Computed values

crystal & space group & case & observed & theory & remark & calculated band gap [eV] \\
\hline
K$_{2}$CaZnF$_{6}$ & Fm$\bar{3}$m & - & - & DD-r2SCANH+SOC & - & 11.53 \\
LiRbKSb & F$\bar{4}$3m & - & - & HSE06 hybrid DFT & - & 0.48 \\
Cu3AsSeS3 & R3m & - & - & r2SCAN-L & - & 0.00 \\
MgInP & P3m1 & - & - & GGA-PBEsol & - & 0.00 \\
MgCdZn2Se4 & Amm2 & - & - & evGW@r2SCAN & - & 2.76 \\
In$_{3}$As$_{2}$ & R$\bar{3}$m & using the Sc$_{3}$As$_{2}$ cell parameters & - & HSE06 hybrid DFT & - & 0.00 \\
AlBiO3 & C2/m & -1% biaxial strain in the (001) plane & - & HSE06 hybrid DFT & - & 3.71 \\
NaInO$_{2}$ & I$\bar{4}$2d & - & NaInO2 (R-3m): band gap 3.85 eV (powder, diffuse reflectance) & DFT-LDA & - & 1.34 \\
Al$_{4}$PtNi & P2/m & - & - & r2SCAN-L & - & 0.00 \\
Sc$_{2}$ZrGaC & P4/mmm & using the Sc$_{2}$TiGaC cell parameters & - & HISS & - & 0.00 \\
ZrSc$_{2}$Fe$_{3}$Pt$_{6}$ & C2/m & - & - & DFT-LDA & - & 0.00 \\
Ga$_{2}$SbAs & R3m & superlattice, 2/2 stacking & GaAs0.5Sb0.5 (alloy, F-43m): band gap 0.81 eV & GGA-PBEsol & - & 0.00 \\
TaPt & P4/nmm & +3% biaxial strain in the (100) plane & unstrained TaPt (phase not stated): band gap 0 eV (a metal, no gap) & r2SCAN+D3(BJ) & - & 0.00 \\
B2NAs & P-4m2 & +0.8% uniaxial strain along [001] & - & r2SCAN+rVV10 & doubtful: the gap is so narrow that the bands may be crossed or inverted & 0.12 \\
In$_{2}$Se$_{2}$BrI & Cm & using the In$_{2}$Te$_{2}$BrI cell parameters & - & RS-DDH & - & 3.10 \\
ZrPt$_{2}$Ge$_{3}$ & Pm & - & - & HSE06 hybrid DFT & - & 0.00 \\
GeSiC$_{2}$ & P$\bar{4}$m2 & (001) biaxial strain, ε = +3% & - & RS-DDH & - & 2.52 \\
Ca$_{2}$RhPt$_{3}$ & R$\bar{3}$m & +4.5% shear deformation between [1$\bar{1}$00] and [0001] & - & HSE06 hybrid DFT & - & 0.00 \\
ReIr5 & Cmmm & -1.5% biaxial strain in the (001) plane & - & DFT-LDA & - & 0.00 \\
CsHgInBr$_{6}$ & P312 & using the CsHgInCl$_{6}$ cell parameters & - & HSE06 hybrid DFT & - & 3.66 \\
Zn$_{4}$SnSe$_{5}$ & I4/mmm & - & - & r2SCAN meta-GGA & - & 0.00 \\
Ba$_{3}$OS$_{2}$ & P$\bar{3}$m1 & - & - & r2SCAN0 & - & 3.98 \\
MgPb$_{2}$As$_{2}$ & C2/m & - & - & AM05 & - & 0.00 \\
LiGaSn$_{2}$O$_{6}$ & R3 & - & - & HSE06 hybrid DFT & - & 3.85 \\